Simulation summary

| Formula | Space group | System | Method | Remark | Cell volume per atom [Å3/atom] | experiment |
|---|---|---|---|---|---|---|
| Zn2V3MnO8 | R-3m | +1.5% biaxial strain in the (0001) plane | GGA-PBEsol | - | 10.6 | - |
| Al2Au2Ni2TiZr | P3m1 | - | PET-OMat-S (machine-learned potential) | - | 16.1 | - |
| Mo3Rh2Cu3 | R32 | - | HSE | - | 13.8 | - |
| V2N | P42/mnm | - | mBEEF | - | 10.6 | - |
| W3VNb2 | P4/mmm | - | MACE-MPA-0 (machine-learned potential) | - | 16.3 | - |
| W2CoPtNi2 | P4mm | - | r²SCAN | doubtful | 13.2 | - |
| C10H18Br2N4S2Sn | P-1 | P = 6 GPa | r2SCAN+D3(BJ)-ATM | - | 8.9 | C10H18Br2N4S2Sn (P-1) at ambient pressure: volume = 11.75 Å³/atom (293 K, diffraction) |
| HgBeSiSe4 | I-4 | - | PBEsol+D3(BJ) | - | 22.0 | - |
| NaGeBiTe3 | P3m1 | - | GGA-PBEsol | - | 29.8 | - |
| W3Al | Immm | - | GGA-PBEsol | - | 15.4 | - |
| Al10Ni2NbTaTi2 | I4/mmm | - | GGA-PBEsol | - | 15.0 | - |
| Pt2Mo | Immm | - | PET-OMAD-S (machine-learned potential) | - | 14.9 | volume = 14.77 Å³/atom (diffraction) |
| CdCsN3O6 | R3 | - | MACE-MPA-0 (machine-learned potential) | - | 15.7 | volume = 14.77 Å³/atom (diffraction) |
| silver zinc tin sulfide | I-42m | - | SCAN | - | 22.7 | - |
| C20H8N2S4 | P2_1 | P = 3 GPa | optPBE-vdW | - | 10.6 | C20H8N2S4 (P21) at ambient pressure: volume = 12.16 Å³/atom (298 K, diffraction) |
| W2Pd2AgAu | Imma | - | GGA-PBEsol | - | 15.6 | - |
| C16H28N2O2Zn | C2 | - | HSE06+D3 | - | 8.6 | volume = 8.84 Å³/atom (110 K, diffraction) |
| KInCl3 | R-3 | - | SevenNet-l3i5 (machine-learned potential) | - | 32.5 | - |
| MgZn2SeTe2 | P3m1 | - | HSE | - | 28.3 | - |
| KAg2TlSe2 | P-3m1 | - | GGA-PBEsol | - | 25.7 | - |
| Ni5Co | P4/mmm | +1.5% equibiaxial strain in (001) | MEAM (force field) | - | 11.1 | - |
| C2H16B9N | P2_1 | - | rVV10 | - | 8.5 | volume = 8.97 Å³/atom (293 K, diffraction) |
| HfCdTlKS4 | I222 | - | r²SCAN | - | 25.8 | - |
| Ag3Mn | Pm-3m | - | revTPSS | not the ground state | 16.4 | - |